Calculations on orthorhombic FeLiPO₄ (Pnma) with r2SCAN+rVV10 yield a maximum local magnetic moment of 3.38 μB, a spontaneous magnetization of 0.00 T and an E(lowest non-FM order) − E(FM) of -22 meV per magnetic atom. When it is measured, the ordered moment is 3.8 μB (olivine, for Fe, neutron diffraction) and the saturation moment per atom is 0.6286 μB (orthorhombic olivine, single crystal, in a saturating field, 5 K, pulsed-field magnetization). Calculations on trigonal Ta₂Mn₂Mg₂O₉ (P3̄c1) with r²SCAN yield a maximum local magnetic moment of 4.03 μB and an E(lowest non-FM order) − E(FM) of -62 meV per magnetic atom. Calculations on trigonal AlCo₃Fe₂ (P3̄m1) with r²SCAN yield a maximum local magnetic moment of 3.00 μB, a spontaneous magnetization of 1.71 T, an abs(P(E_F)) of 100 % and an E(lowest non-FM order) − E(FM) of 141 meV per magnetic atom. With r²SCAN, we obtain for monoclinic Fe₂Lu₂Ge₂C (C2/m) a maximum local magnetic moment of 2.27 μB, a spontaneous magnetization of 0.00 T, an abs(P(E_F)) of 0.00 % and an E(lowest non-FM order) − E(FM) of -140 meV per magnetic atom. Calculations on Be8CoAl8Si7N24 (P1) with r²SCAN yield a maximum local magnetic moment of 2.81 μB, a spontaneous magnetization of 0.00 T and an E(lowest non-FM order) − E(FM) of -3 meV per magnetic atom. Calculations on tetragonal In₃IrSc₄ (P4/mmm) with GGA-PBEsol (remark: the magnetic order is undecided) yield a maximum local magnetic moment of 0.28 μB, a spontaneous magnetization of 0.00 T, an abs(P(E_F)) of 0.00 % and an E(lowest non-FM order) − E(FM) of -2 meV per magnetic atom. With r2SCAN+U+rVV10, we obtain for Mn2CrSbO6 (P21/c) a maximum local magnetic moment of 4.20 μB, a spontaneous magnetization of 0.00 T and an E(lowest non-FM order) − E(FM) of -22 meV per magnetic atom. Experimentally, it has an ordered moment of 4.8 μB (for Mn, 2 K, neutron powder diffraction). Calculations on Ca3CoMnO6 (C2/c) with r2SCAN+U+rVV10 yield a maximum local magnetic moment of 2.56 μB, a spontaneous magnetization of 0.00 T and an E(lowest non-FM order) − E(FM) of -7 meV per magnetic atom.